Computed values

SrGa2O4 [P21/c] by HSE06 => a-axis lattice constant 8.406 Å, lattice constant b 9.019 Å, unit-cell parameter c 10.718 Å, β 94.13 deg
TmPO₄ [I4₁/amd, tetragonal] by PBEsol (remark: 4f levels left out) => computed band gap E_g 6.10 eV
stannite ZnCu₂GeSe₄ by r2SCAN => a-axis lattice constant 5.583 Å, unit-cell parameter c 11.201 Å [experiment: a = 5.61 Å (reported as stannite, Cu/Zn disorder likely, X-ray diffraction)]
chalcopyrite SnCdP₂ [I4̄2d, tetragonal] by r2SCAN+rVV10, corrected for spin-orbit coupling => E_form -0.16 eV per atom [experiment: formation enthalpy = -89.8 kJ/mol]
VInO₄ [Cmcm, orthorhombic] by r2SCANh => a-axis lattice constant 5.726 Å, lattice constant b 8.504 Å, unit-cell parameter c 6.623 Å [experiment: a = 5.758, b = 8.53, c = 6.587 Å (powder X-ray diffraction, on the paper's own axes)]
InTbO₃ [P6₃cm, hexagonal] by PBE+D3 => E_form -2.62 eV per atom
wolframite-type WFeO₄ by BLYP => a-axis lattice constant 4.773 Å, lattice constant b 5.803 Å, unit-cell parameter c 5.041 Å, β 89.45 deg [experiment: a = 4.742, b = 5.722, c = 4.971 Å (synchrotron powder XRD, on the paper's own axes)]
FeB-type LaSi [Pnma] by SCAN => volume 25.6 A^3/atom [experiment: volume = 25.16 Å³/atom (diffraction)]
galena (PbS) [Fm-3m] by PBE+D3 => highest zone-centre mode frequency (LO/TO splitting included) 210 1/cm, Γ-point LO phonon wavenumber 210 1/cm [experiment: zone-centre LO phonon = 210 cm⁻¹ (galena, 298 K, natural grains in sulfide ore, Raman)]
trirutile CoSb₂O₆ by vdW-DF2 => spin magnetic moment of Co 2.49 Bohr magnetons [experiment: ordered moment = 3.3 μB (for Co, give or take 0.2, extrapolated to 0 K, by neutron diffraction)]
B2 CoTi [Pm3̄m, cubic] by BLYP => a-axis lattice constant 3.018 Å [experiment: a = 2.986 Å (CsCl type)]
MoNa₂O₄ [Fd3̄m, cubic] by rev-vdW-DF2 => E_form -2.19 eV per atom [experiment: formation enthalpy = -364 kcal/mol, or -2.25 eV/atom (298 K)]
ZrGeTe₄ [Cmc2₁, orthorhombic] by HSE06+D3 => computed E_g (direct) 0.64 eV
Cu₃SbSe₄ [I4̄2m, tetragonal] by OFR2 => E_form -0.19 eV per atom [experiment: formation enthalpy = -178.6 kJ/mol (powder, 298 K, EMF)]
Au₃Ba₄Ge₂₀ [Pm3̄n, cubic] by vdW-DF2 => volume 27.6 A^3/atom [experiment: volume = 23.32 Å³/atom (diffraction)]
B20 RuGe [P213], on the r2SCAN structure by RPA => cohesive energy 5.50 eV per atom
Al₃Sc₂Y₃O₁₂ garnet by PBE+D3 => computed band gap E_g 4.44 eV [experiment: band gap = 6.0 eV (garnet, 298 K)]
PbCl2-type BaI₂ by r2SCAN0 => volume 42.9 A^3/atom [experiment: volume = 42.18 Å³/atom (diffraction)]
In₂Na₂SiS₆ [Cc, monoclinic] by rVV10 => a-axis lattice constant 12.191 Å, lattice constant b 7.738 Å, unit-cell parameter c 12.362 Å, β 109.10 deg
SrB₆ [Pm3̄m, cubic] by HSE06+D3 => E_form -0.52 eV per atom [experiment: formation enthalpy = -50.4 kcal/mol (298 K)]
Nb [Im3̄m, cubic] by r2SCAN => cohesive energy 6.43 eV per atom [experiment: cohesive energy = 720.7 kJ/mol]
Ni3P [I-4] by PBEsol => E_form -0.52 eV per atom [experiment: formation enthalpy = -52.4 kcal/mol (298 K)]
ScGdO₃ [Pnma, orthorhombic] by B3LYP (remark: in its own antiferromagnetic order) => total magnetic moment per atom 0.00 Bohr magnetons per atom
CuF [F4̄3m, cubic] by optB86b-vdW => total magnetic moment per atom 0.00 Bohr magnetons per atom